[LDA] B20 manganese monogermanide, +2% biaxial strain in the (111) plane: magnetic moment = 1.0 μB per atom; vs experiment: unstrained MnGe (cubic B20 (FeSi type), P213): saturation moment per atom = 1 μB (ceramic, high-field magnetisation)
[LDA] trigonal hafnium disulfide (P-3m1), on the lattice of HfSe2: electron effective mass = 0.72 electron masses
[HSE12] tetragonal RuNiAl2 (P4/mmm) (remark: without LO-TO splitting): highest zone-center phonon = 418 cm⁻¹
[MS2] cubic TiWMn4 (F-43m): computed band gap = 0.0 eV
[PET-OMat-S (machine-learned potential)] Ta7TiAu4 (I4mm): shear modulus (Hill average) = 56.94 GPa, Young's modulus (Hill average) = 154.6 GPa, elastic constant C11 = 292.9 GPa, elastic constant C12 = 100.7 GPa, elastic constant C13 = 149.4 GPa, elastic constant C33 = 241.8 GPa
[PBEsol] monoclinic TiCo2 (C2/m): bulk modulus = 212 GPa
[LAK] tetragonal Pb4Hf3O10 (I4/mmm): electron effective mass = 0.43 electron masses
[r²SCAN] tetragonal KLaZrSnO6 (I-4): electron effective mass = 0.86 electron masses
[MS0] rhombohedral Co6Al (R-3): magnetic moment = 1.5 μB per atom
[MS-B86bl] cubic ZrFe2Sn (Fm-3m), on the lattice of ZrRu2Sn: magnetic moment = 1.0 μB per atom
[HSE06] cubic VSn (P213): density of states within about 0.2 eV of the Fermi level = 0.421 states/eV per atom, elastic constant C11 = 133.5 GPa, elastic constant C12 = 141.4 GPa, elastic constant C44 = -67.92 GPa
[r2SCAN+SOC] Ca2Pt2In (C2/c), +1.5% biaxial strain in the (100) plane: density of states within about 0.2 eV of the Fermi level = 0.343 states/eV per atom